Tl2Te3O7 [P-1] by DFT (r2SCAN) -> vibrational contribution to the free energy at 50 K 50 meV per atom, vibrational contribution to the free energy at 100 K 46 meV per atom, vibrational contribution to the free energy at 200 K 27 meV per atom, vibrational contribution to the free energy at 298 K -1 meV per atom, vibrational contribution to the free energy at 600 K -124 meV per atom, vibrational contribution to the free energy at 1000 K -343 meV per atom
silver cadmium gallium telluride (AgCdGaTe3) [Cm] by DFT (r2SCAN) -> dE_g/dT at 300 K -0.14 meV/K, band gap ZPR -29 meV, vibrational correction to the energy gap at 300 K including zero-point motion -58 meV, temperature-induced bandgap shift from 0 K to 300 K -29 meV, mean ε_∞ 9.70
magnesium cobalt oxide (Mg5CoO6) [C2/m], at 600 K by r2SCAN+U -> frequency ω at which the normalized cumulative κ_L reaches 50% 112 cm-1, frequency ω at which the normalized cumulative κ_L reaches 90% 379 cm-1
BaAl2O4 (barium aluminate) [P6322] by DFT (r2SCAN) -> V/N 15 Å³/atom [observed: volume = 14.88 Å³/atom (diffraction)]